Calculations on Sr4Si3GeF4 [Pm, No. 6] with HSEsol yield a calculated Eg of 0.89 eV.
Calculations on a (100) slab of Sc2S3 [Fddd, No. 70] (3.7 Å film) with HSE06 yield a calculated Eg of 2.90 eV. In experiments on Sc2S3 (Fddd), the optical gap is 2.53 eV (at an unstated temperature, by diffuse reflectance, on a powder).
Calculations on a (010) slab of Pb7S5Se2 [P-1, No. 2] (8.5 Å film) with HSE06 yield a calculated Eg of 1.08 eV.
Calculations on SrAgAuSnSe4 [C2, No. 5] with TASK yield a calculated Eg of 1.50 eV.